Computed values

Compound	Space group	Case	Method	Remark	Result	experiment
Ni2LaSi	No. 166	-	WC	doubtful: the average over energy may be far from the value at the Fermi level itself, and can even change the other way	DOS within ~0.2 eV of EF 0.720 states/eV per atom	-
Ir7Nb	No. 225	in the ZrIr7 lattice	r2SCAN+SOC	-	DOS within ~0.2 eV of EF 0.785 states/eV per atom	-
Ni2Nb3	No. 139	-	r2SCAN+rVV10	-	DOS within ~0.2 eV of EF 0.891 states/eV per atom	-
GeSn6C	P3m1	-1.2% biaxial strain in the (0001) plane	HSE03	-	DOS within ~0.2 eV of EF 0.238 states/eV per atom; strain energy 2.800 meV per atom; average in-plane stress (σxx + σyy)/2 (tensile > 0) -1.286 GPa	-
Mn2CaP2	No. 164	uniaxial strain ε = -1.5% along [0001]	LDA	-	DOS within ~0.2 eV of EF 0.744 states/eV per atom; spin polarisation of the electronic states near the Fermi level 8.86 %; largest single-site spin moment (m_max) 1.933 μB	unstrained Mn2CaP2 (P-3m1): ordered moment = 4.2 μB (single crystal, for Mn, 6 K, single-crystal neutron diffraction)
Sn3NbS2Se3	P3m1	-	LDA	-	DOS within ~0.2 eV of EF 0.356 states/eV per atom	-
IrGe	P213	on the lattice of CoGe	LDA	-	DOS within ~0.2 eV of EF 0.097 states/eV per atom	-
Mn2Ni3Ag	P4/mmm	-	vdW-DF-cx	-	DOS within ~0.2 eV of EF 0.614 states/eV per atom; spin polarisation of the electronic states near the Fermi level 9.55 %; largest single-site spin moment (m_max) 3.284 μB	-
AlAgLi2	No. 216	-	HSE06	-	DOS within ~0.2 eV of EF 0.283 states/eV per atom; mean Fermi velocity ⟨vF⟩ 11.44 10⁵ m/s	-
Ga2Zr3Ta	No. 42	-	PBEsol	doubtful: the average over energy may be far from the value at the Fermi level itself, and can even change the other way	DOS within ~0.2 eV of EF 0.720 states/eV per atom	-
SnPd2La2As	No. 187	in the La2Pd2GeAs lattice	vdW-DF3-opt2	-	DOS within ~0.2 eV of EF 0.482 states/eV per atom	-
WC-type MoC	-	ε_biax = +3% in the (10-10) plane, all other strains zero	AM05	-	DOS within ~0.2 eV of EF 0.233 states/eV per atom; mean Fermi velocity ⟨vF⟩ 5.102 10⁵ m/s	-
PbZnAg2S4	No. 121	at 3 GPa	r²SCAN	-	DOS within ~0.2 eV of EF 0.079 states/eV per atom	-
AlPtSr	No. 189	in the CaPtAl lattice	vdW-DF3-opt1	-	DOS within ~0.2 eV of EF 0.498 states/eV per atom	-
Ga3Al2P4Bi	No. 160	-	r²SCAN	-	DOS within ~0.2 eV of EF 0.087 states/eV per atom	-
InNb6Ta	No. 200	-	PBEsol	-	DOS within ~0.2 eV of EF 0.927 states/eV per atom; Hill-averaged shear modulus GH 70.20 GPa; E_VRH 186.3 GPa; elastic stiffness c11 284.1 GPa; elastic stiffness c12 126.7 GPa; elastic stiffness c44 65.03 GPa	-
ZrY2P3	No. 139	(001) plane strained biaxially by -1%	rev-vdW-DF2	-	DOS within ~0.2 eV of EF 0.263 states/eV per atom; strain energy 3.881 meV per atom; average in-plane stress (σxx + σyy)/2 (tensile > 0) -2.981 GPa	-
PbNi5	No. 65	-	vdW-DF-cx+SOC	-	DOS within ~0.2 eV of EF 1.512 states/eV per atom; largest single-site spin moment (m_max) 0.147 μB; maximum on-site orbital magnetic moment (absolute value) 0.015 μB	-
MoTiNb2	No. 225	-	optB86b-vdW	-	DOS within ~0.2 eV of EF 1.486 states/eV per atom; mean Fermi velocity ⟨vF⟩ 4.397 10⁵ m/s	-
Al4PdRu3	No. 47	-	WC	-	DOS within ~0.2 eV of EF 0.521 states/eV per atom	-
AlB2	No. 191	uniaxial strain ε = -0.5% along [0001]	HSE06	-	DOS within ~0.2 eV of EF 0.106 states/eV per atom; strain energy 0.341 meV per atom; stress along the uniaxial loading direction (positive for tension) -2.416 GPa	-
SnNi5Sb	No. 123	-	r2SCAN+SOC	-	DOS within ~0.2 eV of EF 0.522 states/eV per atom	-
In2AgBaGe	No. 44	-	PBEsol	-	DOS within ~0.2 eV of EF 0.252 states/eV per atom; Drude plasma energy ħω_p averaged over directions 3.757 eV; orientation-averaged ρλ product 26.70 10⁻¹⁶ Ω m²	-
SnTiSe4	No. 164	-	rVV10	-	DOS within ~0.2 eV of EF 0.211 states/eV per atom; Hill-averaged shear modulus GH 18.16 GPa; E_VRH 46.66 GPa; elastic stiffness c11 101.6 GPa; elastic stiffness c12 27.71 GPa; elastic stiffness c13 17.40 GPa	-
FeV2	No. 164	-	HISS	-	DOS within ~0.2 eV of EF 0.221 states/eV per atom	-
Mo3Ti	No. 71	-	PBEsol	-	DOS within ~0.2 eV of EF 0.648 states/eV per atom; mean Fermi velocity ⟨vF⟩ 5.190 10⁵ m/s; Drude plasma energy ħω_p averaged over directions 6.436 eV; orientation-averaged ρλ product 7.925 10⁻¹⁶ Ω m²	-
FeYO3	No. 167	-	LDA	-	DOS within ~0.2 eV of EF 0.625 states/eV per atom; spin polarisation of the electronic states near the Fermi level -89.87 %; largest single-site spin moment (m_max) 0.862 μB	-
CuBrCl	No. 11	in the AgBrCl lattice	LDA	doubtful: it relaxed to a cell whose proportions differ from the given one's by over 8%	DOS within ~0.2 eV of EF 1.258 states/eV per atom; largest single-site spin moment (m_max) 0.000 μB	-
C2GeSi5	No. 156	-	HSE06	-	DOS within ~0.2 eV of EF 0.100 states/eV per atom	-
Sr2PdCu	R3m	-2% biaxial strain in the (11-20) plane	r2SCAN+SOC	-	DOS within ~0.2 eV of EF 0.643 states/eV per atom; mean Fermi velocity ⟨vF⟩ 4.852 10⁵ m/s; strain energy 3.843 meV per atom; average in-plane stress (σxx + σyy)/2 (tensile > 0) -0.982 GPa	-
Ti3Mo2Rh	P4/mmm	-	HSE06	-	DOS within ~0.2 eV of EF 0.847 states/eV per atom	-
NbSnS3Se	No. 156	-	r2SCAN+rVV10	-	DOS within ~0.2 eV of EF 0.401 states/eV per atom	-